Simulation summary

## Ni<sub>6</sub>AuCu<sub>2</sub>Sn<sub>3</sub> (#164), -1% biaxial strain in the (0001) plane
DFT-PBEsol results
volume: 13.1 Å³ per atom

## TiSi<sub>2</sub> (#139), on the lattice of TiAl2
DFT-PBEsol results
resistivity times mean free path, ρλ (in the basal plane): 7.999 10⁻¹⁶ Ω m²
resistivity times mean free path, ρλ (along c): 7.497 10⁻¹⁶ Ω m²

## VNbO4 (P21)
PBEsol+U results
net moment: 0.33 μB per atom

## Hg2Cd (I4/mmm), on the lattice of Hf2Cd
DFT-PBE results
remark: without LO-TO splitting
top optical phonon: 103 cm⁻¹

## ordered CdS<sub>0.5</sub>Se<sub>0.5</sub> (#160), +1.5% biaxial strain in the (0001) plane
Stillinger-Weber (force field) results
lowest optical phonon at the zone centre (negative if imaginary): 84.16 cm⁻¹

## MnCo3 (R-3m)
PET-OMat-S (machine-learned potential) results
volume: 11.4 Å³ per atom

## Cs2Au2Br3Cl3 (Fmm2), -1.2% biaxial strain in the (100) plane
DFT-PBE results
volume: 34.6 Å³ per atom

## HfCoNiSi<sub>2</sub> (#22), I-4m2 order
PET-OMat-S (machine-learned potential) results
volume: 13.4 Å³ per atom

## NaMnBi (#129)
vdW-DF-cx results
theoretical band gap: 0.44 eV

## HfSnGe2O8 (Cm)
DFT-r2SCAN results
mean electron mass: 0.35 electron masses

## PbSnSeTe (#123), +3.6% biaxial strain in the (001) plane
DFT-PBE results
energy relative to the unstrained cell: 25.38 meV/atom
mean in-plane stress, positive in tension: 3.310 GPa

## Zr<sub>2</sub>Nb<sub>3</sub>CN<sub>4</sub> (#71), -3% biaxial strain in the (001) plane, other dimensions held
DFT-PBE results
energy relative to the unstrained cell: 46.53 meV/atom
mean in-plane stress, positive in tension: -22.95 GPa

## ZrPtSi<sub>2</sub> (#31), -2.4% biaxial strain in the (010) plane
PET-OMat-S (machine-learned potential) results
volume: 15.6 Å³ per atom

## CuPt-ordered In<sub>0.5</sub>Ga<sub>0.5</sub>As
PET-OMAD-S (machine-learned potential) results
remark: without LO-TO splitting
top optical phonon: 240 cm⁻¹

## rock-salt BaSe (Fm-3m), +3.6% uniaxial strain along [111]
PBE0 results
theoretical band gap: 3.47 eV
experiment: unstrained BaSe (Fm-3m): band gap = 3.7 eV

## ordered ScIn<sub>0.5</sub>Ga<sub>0.5</sub>O<sub>3</sub> (#146), -2.25% biaxial strain in the (10-10) plane
DFT-PBE results
lattice constant c: 14.00 Å
density: 5.363 g/cm³
mean distance to the nearest neighbour: 2.018 Å
shortest distance from Ga to its first shell of neighbours: 1.949 Å
longest distance from Ga to its first shell of neighbours: 2.138 Å
strain normal to the (10-10) plane: 2.100 %

## ScInN2 (P4/mmm), +1.2% uniaxial strain along [110]
DFT-PBE results
volume: 12.3 Å³ per atom

## ordered In<sub>1.5</sub>Al<sub>0.5</sub>BP<sub>3</sub> (#8)
PET-MAD-S 1.6 (machine-learned potential) results
remark: without LO-TO splitting
top optical phonon: 661 cm⁻¹

## EuGe2-type CaSi<sub>2</sub> (#164), -1.5% biaxial strain in the (11-20) plane
DFT-PBEsol results
lowest optical phonon at the zone centre (negative if imaginary): 189.6 cm⁻¹

## InAl6P5As2 (Imm2)
PET-MAD-S 1.6 (machine-learned potential) results
energy of formation: -0.65 eV per atom

## HfNb<sub>4</sub>C<sub>2</sub>N<sub>3</sub> (#160), -1.6% biaxial strain in the (0001) plane
DFT-PBEsol results
density of states within about 0.2 eV of the Fermi level: 0.311 states/eV per atom
energy relative to the unstrained cell: 9.710 meV/atom
mean in-plane stress, positive in tension: -9.041 GPa

## Hf3ZrC2N2 (C2/m), -2.4% biaxial strain in the (001) plane
DFT-PBE results
longest distance from Zr to its first shell of neighbours: 2.345 Å
strain normal to the (001) plane: 1.320 %

## Mn2ZnTe3 (P-3m1), -1% uniaxial strain along [0001]
DFT (LDA) results
volume: 20.8 Å³ per atom

## AgYS<sub>2</sub> (#166)
DFT-PBEsol results
density: 5.330 g/cm³
mean distance to the nearest neighbour: 2.729 Å
lattice constant a: 3.977 Å
lattice constant c: 17.80 Å
mean distance from the Ag site to its 6 nearest neighbours: 2.743 Å

## Mg<sub>3</sub>Se<sub>2</sub>Te (#186)
DFT-PBEsol results
energy of formation: -1.07 eV per atom

## GaNbO<sub>4</sub> (#65), +0.5% biaxial strain in the (001) plane
HSE06@PBE results
theoretical band gap: 3.46 eV

## Cd<sub>3</sub>SeTe<sub>2</sub> (#156), at 4.5 GPa
DFT (LDA) results
lattice constant a: 4.341 Å
lattice constant c: 10.61 Å
density: 6.442 g/cm³
mean distance to the nearest neighbour: 2.629 Å
shortest distance from Te to its first shell of neighbours: 2.691 Å
longest distance from Te to its first shell of neighbours: 2.717 Å

## T2-MgAl<sub>2</sub>C<sub>2</sub> (#164)
HSE06@PBE results
theoretical smallest direct gap: 3.811 eV

## InS (I4/mcm), +0.75% uniaxial strain along [110]
PET-OMat-S (machine-learned potential) results
volume: 26.4 Å³ per atom
experiment: unstrained InS (Pnnm): volume = 23.29 Å³/atom (diffraction)

## NiCu<sub>5</sub>Al<sub>2</sub> (#166), -3% biaxial strain in the (11-20) plane
WC results
volume: 11.4 Å³ per atom

## huntite-type LaFe<sub>3</sub>B<sub>4</sub>O<sub>12</sub>, +1.5% biaxial strain in the (0001) plane
DFT-PBEsol results
remark: not the ground state; doubtful
mean electron mass: 5.91 electron masses

## ordered Mg<sub>0.5</sub>Zn<sub>0.5</sub>S (#115)
MACE-MPA-0 (machine-learned potential) results
elastic constant C44: 33.09 GPa
Poisson's ratio (Hill average): 0.331
longitudinal speed of sound in a polycrystal: 5.713 km/s
transverse speed of sound in a polycrystal: 2.874 km/s
elastic Debye temperature: 344.2 K